Simulation summary

Compound & Space group & Case & Functional & Remark & Result & lab value \\
\hline
NiBaS3 & No. 194 & - & DFT (LDA) & - & density of electronic states g(E) within roughly 0.2 eV on either side of the Fermi level 0.352 states/eV per atom & - \\
IrYGe2 & No. 63 & at 6 GPa & DFT-r2SCAN & - & theoretical electronic band gap 0.0 eV & - \\
YNaK2Cl6 & No. 148 & +1.5% biaxial strain in the (0001) plane & DFT-HSE06 & - & theoretical electronic band gap 6.6 eV & - \\
In8RhU2 & No. 123 & - & TM & not the ground state & density of electronic states g(E) within roughly 0.4 eV on either side of the Fermi level 0.706 states/eV per atom; spin polarization P close to the Fermi level 31.11 %; maximum local spin moment 2.387 Bohr magnetons & ordered moment = 1.7 μB (single crystal, for U, single-crystal neutron diffraction) \\
PtVMoS6 & Cm & - & r2SCAN+rVV10 & - & density of electronic states g(E) within roughly 0.2 eV on either side of the Fermi level 0.335 states/eV per atom & - \\
KCsSe & No. 129 & - & M08-HX & - & theoretical lowest direct bandgap 4.404 eV; median energy of optical excitations 7.939 eV & - \\
MoPd4 & R-3m & - & DFT-HSE06 & - & density of electronic states g(E) within roughly 0.2 eV on either side of the Fermi level 0.770 states/eV per atom; G_VRH 45.46 GPa; VRH-averaged elastic modulus E 126.8 GPa; elastic stiffness constant C11 280.7 GPa; elastic stiffness constant C12 217.9 GPa; elastic stiffness constant C13 115.3 GPa & - \\
AlRu4Nb & No. 216 & - & PET-OMat-S (machine-learned potential) & - & lowest optical-branch frequency at the BZ center (negative for an imaginary mode) -67.94 cm⁻¹ & - \\
Mo3Se4Te2 & No. 8 & at 4.5 GPa & rev-vdW-DF2 & - & D_calc 7.693 g cm⁻³; mean nearest-neighbour distance 2.538 Å; average of the 6 shortest interatomic distances from the Mo site 2.617 Å & - \\
Al3Cr & No. 139 & -1% uniaxial strain along [001] & DFT (LDA) & not the ground state & V/N 14 A^3/atom & - \\
Li2HfSSe2 & C2/m & - & DFT-PBEsol & - & direction-averaged hole mass m_h (harmonic mean) 0.632 m_e; median energy of optical excitations 4.175 eV & - \\
PtCoLa2C & No. 123 & - & DFT-r2SCAN & - & V/N 20 A^3/atom & - \\